According to PET-MAD-S 1.6 (machine-learned potential), cubic Laves phase Co2Nb (-2.25% (110) biaxial strain) has an atomic volume of 12.0 Å³ per atom. In experiments on unstrained Co2Nb (Fd-3m), the volume is 12.95 Å³/atom (diffraction).
According to LDA, tetragonal Ba2N2Zn (space group I4/mmm, #139) (remark: without LO-TO splitting) has a highest phonon wavenumber at q = 0 (without LO–TO splitting) of 655 cm⁻¹.
At the r²SCAN level, monoclinic CoGeIrSi (space group P21, #4) (uniaxial strain ∥ [001]: +2%) shows an a-axis lattice constant of 4.573 angstrom, a lattice constant b of 4.673 angstrom, a c of 4.852 angstrom, a mass density of 11.27 g/cm³, an average nearest-neighbor distance ⟨d_NN⟩ of 2.325 angstrom and a d_min(Si–first shell) of 2.299 angstrom.
At the HSE06@PBE level, 3C-SiC (space group F-43m) (+2.4% uniaxial strain along [001]) shows a calculated min. direct gap of 5.742 eV. In experiments on unstrained SiC (3C, F-43m), the smallest direct gap is 6.0 eV (298 K).
At the PET-OMat-S (machine-learned potential) level, hexagonal C3PbSi2 (space group P63mc, #186) (+3% (11-20) biaxial strain) shows an E(ε) − E(0) of 25.00 meV atom⁻¹ and an average in-plane stress (σ_xx + σ_yy)/2 (tensile > 0) of 9.856 GPa.
At the r²SCAN level, RuCuAg (space group I4mm) (+1.5% biaxial strain in the (110) plane) shows an average DOS within approximately ±0.2 eV of the Fermi level of 0.843 states/eV per atom and a ⟨v_F⟩ of 4.091 10⁵ m/s.
At the GGA-PBE level, tetragonal AlN4ScY2 (space group P4mm, #99) (cell parameters taken from ScIn2AlN4) (remark: doubtful: the gap is so narrow that the bands may be crossed or inverted) shows a calculated min. direct gap of 0.028 eV.
At the WC level, rhombohedral Hf2N5Ti2Zr (space group R-3m, #166) (uniaxial strain ∥ [0001]: +1.5%) shows an average DOS within approximately ±0.2 eV of the Fermi level of 0.398 states/eV per atom.
According to GGA-PBEsol, tetragonal Ga4Sr (space group I4/mmm, #139) has an a-axis lattice constant of 4.392 angstrom, a c of 10.64 angstrom, a mass density of 5.932 g/cm³ and an average nearest-neighbor distance ⟨d_NN⟩ of 2.712 angstrom. In the lab, it shows a = 4.447, c = 10.73 Å (120 K, diffraction).
According to PBE+D3(BJ), AuTeI (space group P21/c) (+1.5% biaxial strain in the (010) plane) has a longest Te–X distance (X = first-shell neighbor) of 2.704 angstrom and a lattice strain perpendicular to the (010) planes of -1.675 %.
According to LDA, trigonal C6GeSi5 (space group P3m1, #156) (cell parameters taken from SnSi5C6) has a directionally averaged hole effective mass (harmonic mean) of 0.586 m_0.
At the PW91 level, a sheet of lead selenide shows a CBM depth below vacuum of 3.27 eV.